DFT results

At the rMS-RPBEl level, rhombohedral YZnPO (space group R-3m) shows a computed smallest direct gap of 1.607 eV.

At the HSE06+D3(BJ) level, SiP (space group P-3m1) (+2% biaxial strain in the (0001) plane, other dimensions held) shows a computed smallest direct gap of 2.464 eV. In experiments on unstrained SiP (Cmc21), the band gap is 1.71 eV.

According to HSE06, HfS2 (space group I4/m) (on the lattice of TiS2) has a computed smallest direct gap of 1.405 eV.

At the SCAN0 level, cubic CdS (space group F-43m) (shear strain of +6.75% between the [001] and [110] directions) shows a computed smallest direct gap of 2.822 eV. Experimentally, unstrained CdS (cubic, F-43m) has a band gap of 2.5 eV (298 K).